Simulation summary

Formula & Space group & Case & Functional & Remark & Result & experiment \\
\hline
HfScCo & Ima2 & - & CHGNet 0.3.0 (machine-learned potential) & - & largest normal-mode wavenumber at the simulation cell's Brillouin-zone center 189.7 cm⁻¹; mixing enthalpy with respect to I4/mcm Sc2Co and I4/mcm Hf2Co 16.67 meV per atom & - \\
Ta2SiGe & Amm2 & - & r²SCAN & - & ΔHf -0.21 eV/atom & - \\
InS & R3m & - & r²SCAN+D3(BJ) & - & mass density 4.620 g/cc; average nearest-neighbor distance ⟨dNN⟩ 2.521 Å; a 3.872 Å; c-axis lattice parameter 24.40 Å; average nearest-neighbor distance at the 3-coordinate S site 2.521 Å & InS (orthorhombic, Pnnm): density = 5.2 g/cm³ (298 K) \\
NaSc2BiO6 & R3 & P = 16 GPa & GGA-PBEsol & - & calculated direct band gap 2.150 eV & - \\
ordered Li3AuI0.5Br1.5 & C2 & - & r²SCAN & - & hole eff. mass (directional harmonic avg.) 0.726 m_e & - \\
HfPd3 & Pm-3m & - & HSE & - & atomic volume 15.8 Å³/atom & HfPd3 (P63/mmc): volume = 15.57 Å³/atom (diffraction) \\
AgIn3As2Te2 & P-4m2 & - & HSE & - & calculated Eg 0.39 eV & - \\
AuZn & P-6m2 & - & mBEEF & - & density of electronic states g(E) within roughly 0.2 eV on either side of the Fermi level 0.377 states/eV per atom & - \\
Mg3Y & Pm-3m & - & GGA-PBEsol & - & atomic volume 24.8 Å³/atom & - \\
ordered Zr2PSe0.5S1.5 & Pm & - & LDA & - & atomic volume 19.9 Å³/atom & - \\
Rh3CuAl4 & P4/mmm & - & HSE & - & ΔHf -1.08 eV/atom & - \\
barium metatantalate & Pbam & - & PET-OMat-S+D3(BJ) (machine-learned potential) & - & Voigt–Reuss–Hill shear modulus 67.39 GPa; VRH-averaged elastic modulus E 172.2 GPa; Poisson's ratio (Hill) 0.278; longitudinal sound velocity vl (polycrystalline) 5.291 km/s; polycrystalline transverse sound velocity 2.936 km/s; ΘD (elastic) 403.5 K & - \\
Hf2GaSb3 & P-4m2 & P = 6 GPa & PET-MAD-S 1.6 (machine-learned potential) & without LO-TO splitting & maximum zone-center phonon frequency (no LO-TO splitting) 208 cm⁻¹ & - \\
ordered In0.2Ga0.8P0.2As0.8 & Cm & - & HSE & - & ΔHf -0.44 eV/atom & - \\
KCdSbCl6 & P312 & -3% equibiaxial strain in (0001) & GGA-PBEsol & - & static dielectric constant ε0 10.5 & - \\
BeZn2S3 & Imm2 & - & r²SCAN & doubtful & electron effective mass 0.25 m_e & - \\
1T-tin(IV) selenide & P-3m1 & -1.5% equibiaxial strain in (0001) & r²SCAN+D3(BJ) & without LO-TO splitting & maximum zone-center phonon frequency (no LO-TO splitting) 260 cm⁻¹ & - \\
MgWRh2 & P4/mmm & - & HSE & doubtful: it includes the strain energy of another functional's geometry & ΔHf -0.41 eV/atom & - \\
delafossite silver aluminum oxide & R-3m & - & r²SCAN & - & Voigt–Reuss–Hill shear modulus 63.49 GPa; VRH-averaged elastic modulus E 170.0 GPa; C11 322.3 GPa; C12 91.00 GPa; C13 67.26 GPa & - \\
Mn3V2O8 & P-1 & - & r²SCAN & - & mass density 3.919 g/cc; average nearest-neighbor distance ⟨dNN⟩ 1.792 Å; a 5.356 Å; lattice parameter b 5.357 Å; c-axis lattice parameter 6.753 Å; first-shell ⟨d⟩ at the Mn site 2.075 Å & - \\
As4S7 & P-1 & - & rVV10 & doubtful & hole eff. mass (directional harmonic avg.) 0.661 m_e & - \\
Sc3Sb2Se & P-3m1 & using the Y3Sb2Se cell parameters & WC+SOC & - & density of electronic states g(E) within roughly 0.2 eV on either side of the Fermi level 0.515 states/eV per atom & - \\
In6Te3Se2S & P1 & - & rVV10 & - & ΔHf -0.38 eV/atom & - \\
In2Al2N3Sb & Pmm2 & - & LDA & - & density of electronic states g(E) within roughly 0.2 eV on either side of the Fermi level 0.209 states/eV per atom & - \\